First-principles data

rhombohedral In2O3, Mo atom occupying an In lattice site, 1 out of 16 | r2SCAN | lattice constant a: 5.505 Å | lattice parameter c: 14.54 Å | average nearest-neighbor distance at the 6-coordinate dopant site: 2.135 Å | atomic volume change ΔΩ/Ω0: -0.302 %
CdZnSe2 in R3m, (11-20) surface, 6.1 Å film | LDA | γ_surf: 0.47 J/m²
CdPb2S2Se in No. 164, (10-10) facet, 10.7 Å thick layer | PBEsol | E_vac − E_VBM: 4.97 eV
orthorhombic RuB2, Fe atom occupying a Ru lattice site, 1 out of 8 | r2SCAN | lattice constant a: 2.857 Å | cell parameter along the b axis: 4.621 Å | lattice parameter c: 4.008 Å | average nearest-neighbor distance at the 8-coordinate dopant site: 2.126 Å | atomic volume change ΔΩ/Ω0: -1.800 %
MoTaSe2S2 in No. 8, atomically thin sheet, 1L | r2SCAN+rVV10 (remark: doubtful) | vacuum work function: 5.60 eV
Li3Mg3Ag2 in Amm2, Au substituting for Mg (site 1 of 2), 8.33% Au | PBEsol | near-Fermi-level density of states (DOS, window half-width ≈ 0.4 eV): 0.351 states/eV per atom
zinc-blende GaAs in F-43m, (110) surface, 4.1 Å film | HSE06@PBE | E_vac − E_VBM: 5.62 eV; vs experiment: ionisation energy = 5.5 eV (zinc blende, single crystal, (110) face, cleaved in UHV)
In3NP2 in P3m1, (11-20) surface, 5.9 Å film | LDA | E_vac − E_VBM: 5.22 eV
HfS2 in No. 186, atomically thin sheet, 4-layer | PBE+D3(BJ) (remark: doubtful) | EA: 5.18 eV
Ta2ZrC3 in No. 10, neutral vacancy on the Ta sublattice (site 1 of 3), 24-atom simulation cell | r2SCAN | avg. 1NN radial relaxation around the defect (+ outward, − inward): 0.108 Å | maximum atomic displacement in the host lattice: 0.159 Å
FeMoCsP2 in No. 119 | PET-OMat-S (machine-learned potential) | bulk modulus K: 36 GPa
Ga2AlSb3 in C2221 | SevenNet-0+D3(BJ) (machine-learned potential) | average volume per atom: 29.0 Å^3/atom
ZrCoH3 in Cmcm | PBEsol | lattice constant a: 3.519 Å | cell parameter along the b axis: 10.26 Å | lattice parameter c: 4.231 Å | D_calc: 6.662 g/cm^3 | average nearest-neighbor distance: 1.729 Å | minimum distance between any two atoms: 1.593 Å; vs experiment: a = 3.527, b = 10.463, c = 4.343 Å (powder, 298 K, diffraction, on the paper's own axes), density = 6.5 g/cm³
AlInMgO4 in No. 160, (11-20) facet, 8.2 Å thick layer | PBEsol | EA: 3.87 eV
NiPdGe in No. 31, (100) facet, 7.8 Å thick layer | PBEsol | near-Fermi-level density of states (DOS, window half-width ≈ 0.2 eV): 0.640 states/eV per atom
TaTiSi4 in No. 38 | PBEsol | average volume per atom: 14.2 Å^3/atom
NbTaC2 in No. 156 | PBEsol | near-Fermi-level density of states (DOS, window half-width ≈ 0.4 eV): 0.419 states/eV per atom
Ga3In3As2P4 in No. 8 | r2SCAN | hole conductivity effective mass (directional harmonic mean): 0.165 m₀
Al2GaInO6 in No. 146, Mg atom occupying an Al lattice site (site 2 of 2), 1 out of 8 | PBE | lattice constant a: 5.105 Å | lattice parameter c: 13.61 Å | average nearest-neighbor distance at the 6-coordinate dopant site: 2.085 Å | atomic volume change ΔΩ/Ω0: 1.133 %
SnNbS2Se2 in No. 6, atomically thin sheet, 2-layer | r2SCAN+rVV10 | near-Fermi-level density of states (DOS, window half-width ≈ 0.2 eV): 0.371 states/eV per atom
ZnSiO3 in No. 72, In atom occupying a Si lattice site, 12.5% In doping | HSE06 | calculated largest energy gap near the Fermi level: 4.033 eV | calculated E_LUMO − E_HOMO: 0.741 eV | net spin magnetic moment per cell: 1 μB | largest atomic spin magnetic moment: 0.390 μB
Ge3Si3N8 in No. 174, O atom occupying a N lattice site (next to 3 Ge), 1 out of 16 | PBE (remark: doubtful) | net spin magnetic moment per cell: 0.487 μB | largest atomic spin magnetic moment: 0.049 μB
TaVNb2S8, sheet | PBEsol | near-Fermi-level density of states (DOS, window half-width ≈ 0.4 eV): 0.537 states/eV per atom | spin polarisation of the electronic states near the Fermi level: 16.90 % | largest atomic spin magnetic moment: 1.100 μB
WTa in No. 12, (100) facet, 6.4 Å thick layer | PBEsol | γ_surf: 3.85 J/m²
6H-SiC in P63mc, neutral C vacancy (site 3 of 3), 48-atom cell, C-rich | revPBE+D3(BJ) (remark: doubtful: it includes the strain energy of another functional's geometry) | defect formation energy: 4.37 eV
L21 AlFeCo2 | LDA (remark: doubtful: the average over energy may be far from the value at the Fermi level itself, and can even change the other way) | spin polarisation of the electronic states near the Fermi level: -18.65 %
Al3InSc4N8 in No. 12, neutral H in an interstitial position, 48-atom simulation cell | revPBE | calculated largest energy gap near the Fermi level: 1.073 eV | calculated E_LUMO − E_HOMO: 0.000 eV
AlHf2 in No. 140 | SevenNet-l3i5 (machine-learned potential) | average volume per atom: 20.4 Å^3/atom
GeCrTe3, atomically thin sheet | PBEsol | net magnetic moment μ: 0.60 μB per atom
ZrO2 in No. 29, (100) facet, 5.3 Å thick layer | PBEsol (remark: doubtful: it includes the strain energy of another functional's geometry) | γ_surf: 1.31 J/m²; vs experiment: ZrO2 (monoclinic, P21/c): mean surface energy = 2.9 J/m² (surface enthalpy, hydrated surface, averaged over facets, calorimetry on nanoparticles)
β-GaSe, ε_biaxial = +2.4%, strain plane (0001) | PBE+D3(BJ) | calculated largest energy gap near the Fermi level: 0.356 eV | calculated E_LUMO − E_HOMO: 0.356 eV; vs experiment: unstrained GaSe (P63/mmc): band gap = 2.0 eV
WNbS4 in No. 8, atomically thin sheet, 2-layer | LDA | near-Fermi-level density of states (DOS, window half-width ≈ 0.2 eV): 0.472 states/eV per atom